DFT results

formula	symmetry	system	theory	remark	result	observed
HfFe6Ge6-type LuMn6Sn6	-	spins ferromagnetic	GGA-PBEsol	-	density of states within about 0.4 eV of the Fermi energy 0.593 states/eV per atom; spin polarisation in the vicinity of the Fermi level -15.72 %; highest spin magnetic moment among all atomic sites 2.311 Bohr magnetons	LuMn6Sn6 (P6/mmm): ordered moment = 2.15 μB (for Mn, 2 K, neutron diffraction)
tetragonal CoAgAl2	P4/mmm, #123	spins alternating (100) planes	LDA	-	density of states within about 0.4 eV of the Fermi energy 0.465 states/eV per atom; highest spin magnetic moment among all atomic sites 0.000 Bohr magnetons; energy relative to the ferromagnetically initialized state 1.82 meV per Co atom	-
orthorhombic WCoSi	Amm2, #38	+0.8% uniaxial strain along [010]	GGA-PBE	-	density of states within about 0.4 eV of the Fermi energy 0.604 states/eV per atom; strain energy per atom 0.867 meV atom⁻¹; uniaxial stress σ (positive in tension) 2.836 GPa	-
hexagonal TaNb5N6	P-6, #174	-	GGA-PBE	-	density of states within about 0.4 eV of the Fermi energy 0.142 states/eV per atom	-
tetragonal HfCoNiSi2	P4/nmm, #129	-	r²SCAN	-	density of states within about 0.4 eV of the Fermi energy 0.505 states/eV per atom	-
tetragonal platinum manganese (MnPt)	P4/mmm, #123	+3% biaxial strain in the (001) plane	RPBE	doubtful: the run may have ended in a false, metastable or unconverged electronic or spin state	density of states within about 0.4 eV of the Fermi energy 0.480 states/eV per atom; highest spin magnetic moment among all atomic sites 3.546 Bohr magnetons	unstrained MnPt (P4/mmm): ordered moment = 4.3 μB (for Mn, atomically ordered)
trigonal ordered ZrS0.25Se1.5Te0.25	P3m1, #156	-	rev-vdW-DF2	-	density of states within about 0.4 eV of the Fermi energy 0.178 states/eV per atom	-
orthorhombic CoNi2B3	Amm2, #38	-	GGA-PBE	-	density of states within about 0.4 eV of the Fermi energy 0.408 states/eV per atom	-
tetragonal Ru8CuAl7	I4/mmm, #139	-	GGA-PBEsol	-	density of states within about 0.4 eV of the Fermi energy 0.830 states/eV per atom	-
Nb3Ti2Ge3	P63/mcm	-	WC	-	density of states within about 0.4 eV of the Fermi energy 0.879 states/eV per atom	-
orthorhombic TiPt3Al8	C222, #21	-	GGA-PBEsol	-	density of states within about 0.4 eV of the Fermi energy 0.479 states/eV per atom	-
orthorhombic TiMoSi4	Cmme, #67	-	r²SCAN	doubtful	density of states within about 0.4 eV of the Fermi energy 0.325 states/eV per atom	-
monoclinic IrNi3Si4	Cc, #9	+0.8% uniaxial strain along [001]	r²SCAN	-	density of states within about 0.4 eV of the Fermi energy 0.264 states/eV per atom; strain energy per atom 0.665 meV atom⁻¹; uniaxial stress σ (positive in tension) 2.120 GPa	-
W2Sn2S5Te3	P3m1	+1% biaxial strain in the (0001) plane	LAK	-	density of states within about 0.4 eV of the Fermi energy 0.219 states/eV per atom	-
NaCl-type mercuric oxide	-	-	revPBE	doubtful	density of states within about 0.4 eV of the Fermi energy 0.170 states/eV per atom	-
MgTi2O4	Fd-3m	-1.6% biaxial strain in the (001) plane	GGA-PBE	-	density of states within about 0.4 eV of the Fermi energy 0.572 states/eV per atom; strain energy per atom 3.301 meV atom⁻¹; mean biaxial stress (tension positive) -3.248 GPa	-
hexagonal Ag4C2N3F3	P-62m, #189	-	r²SCAN+D4	-	density of states within about 0.4 eV of the Fermi energy 0.431 states/eV per atom	-
monoclinic ordered Zr0.5Ti0.5Si2	C2/m, #12	+1% biaxial strain in the (010) plane	r²SCAN	-	density of states within about 0.4 eV of the Fermi energy 0.279 states/eV per atom; strain energy per atom 2.274 meV atom⁻¹; mean biaxial stress (tension positive) 2.468 GPa	-
monoclinic Mo3Ru3Al5	Cm, #8	-1.2% biaxial strain in the (001) plane	GGA-PBE	-	density of states within about 0.4 eV of the Fermi energy 0.718 states/eV per atom	-
trigonal GeHfCSn	P3m1, #156	-	GGA-PBEsol	doubtful	density of states within about 0.4 eV of the Fermi energy 0.375 states/eV per atom	-
trigonal HfZr2N3	P-3m1, #164	+1.2% uniaxial strain along [11-20]	r²SCAN	-	density of states within about 0.4 eV of the Fermi energy 0.315 states/eV per atom; strain energy per atom 1.779 meV atom⁻¹; uniaxial stress σ (positive in tension) 4.276 GPa	-
orthorhombic CrNO4	Cmcm, #63	-	r²SCAN	-	density of states within about 0.4 eV of the Fermi energy 0.297 states/eV per atom; spin polarisation in the vicinity of the Fermi level 91.84 %; highest spin magnetic moment among all atomic sites 1.549 Bohr magnetons	-
CoWP	Pnma	-	PBE+SOC	-	density of states within about 0.4 eV of the Fermi energy 0.638 states/eV per atom	-
orthorhombic Fe3Ni3O8	Imm2, #44	+0.8% uniaxial strain along [001]	LDA	doubtful	density of states within about 0.4 eV of the Fermi energy 0.681 states/eV per atom; spin polarisation in the vicinity of the Fermi level -67.68 %; highest spin magnetic moment among all atomic sites 3.271 Bohr magnetons	-
monoclinic PbRu3O8	C2/m, #12	-2% uniaxial strain along [001]	WC	-	density of states within about 0.4 eV of the Fermi energy 0.587 states/eV per atom	-
cubic NiIn2O4	Fd-3m, #227	-	GGA-PBEsol	-	density of states within about 0.4 eV of the Fermi energy 0.448 states/eV per atom; spin polarisation in the vicinity of the Fermi level -99.00 %; highest spin magnetic moment among all atomic sites 1.557 Bohr magnetons	-
orthorhombic NbTiV2O8	Imm2, #44	-	PW91	-	density of states within about 0.4 eV of the Fermi energy 0.381 states/eV per atom; spin polarisation in the vicinity of the Fermi level 67.96 %; highest spin magnetic moment among all atomic sites 1.304 Bohr magnetons	-
Co4Ge7Si	C2	-0.75% uniaxial strain along [100]	RPBE	-	density of states within about 0.4 eV of the Fermi energy 0.418 states/eV per atom	-
orthorhombic ordered NaCrP0.25As0.75	Pmm2, #25	-	SCAN	-	density of states within about 0.4 eV of the Fermi energy 0.407 states/eV per atom; spin polarisation in the vicinity of the Fermi level 4.66 %; highest spin magnetic moment among all atomic sites 2.874 Bohr magnetons	-
monoclinic ordered Hf0.5Ti0.5MoSi4	Pm, #6	-0.8% biaxial strain in the (100) plane	r²SCAN	-	density of states within about 0.4 eV of the Fermi energy 0.368 states/eV per atom; strain energy per atom 1.480 meV atom⁻¹; mean biaxial stress (tension positive) -1.977 GPa	-
orthorhombic MnRuPtNi5	Immm, #71	-	LDA (VWN)	-	density of states within about 0.4 eV of the Fermi energy 1.395 states/eV per atom; spin polarisation in the vicinity of the Fermi level -6.53 %; highest spin magnetic moment among all atomic sites 3.212 Bohr magnetons	-
monoclinic ordered ThSbSe0.5S0.5	P21/m, #11	at 3 GPa	optB86b-vdW	-	density of states within about 0.4 eV of the Fermi energy 0.580 states/eV per atom	-